Calculated properties

Crystal & Symmetry & observed & Theory & Result \\
\hline
monoclinic Li$_3$Ca$_2$SbO$_6$ & C2/m & - & HSE06 & calculated least direct gap 5.31 eV; calculated band gap with spin-orbit coupling 5.22 eV \\
zinc-blende ZnSe & F-43m & band gap = 2.82 eV & HSE06 & calculated least direct gap 2.42 eV \\
rhombohedral YInSe$_2$ & R$\bar{3}$m & - & HSE06 & calculated least direct gap 2.06 eV; calculated band gap with spin-orbit coupling 1.15 eV \\
orthorhombic MgCd$_3$Te$_4$ & Amm2 & - & HSE06 & calculated least direct gap 1.83 eV; density 5.16 g/cm³; energy above competing phases 1 meV/atom \\
rhombohedral YMoF$_6$ & R$\bar{3}$ & - & HSE06 & calculated least direct gap 4.48 eV \\
monoclinic Cu$_2$SiS$_3$ & - & band gap = 2.56 eV (powder) & HSE06 & calculated least direct gap 2.46 eV \\
calcite-type ferric borate & - & - & HSE06 & calculated least direct gap 3.69 eV \\
Cu2SiSe3 & Cc & - & HSE06 & calculated least direct gap 1.40 eV \\
β-K2SO4-type barium orthosilicate & - & - & HSE06 & calculated least direct gap 6.42 eV \\
Li2InAlS4 & I-4 & - & HSE06 & calculated least direct gap 4.04 eV; calculated band gap with spin-orbit coupling 4.02 eV \\
cryolite-type Na$_3$ScCl$_6$ & - & - & HSE06 & calculated least direct gap 5.66 eV \\
KLiF2 & P4/nmm & - & HSE06 & calculated least direct gap 9.14 eV \\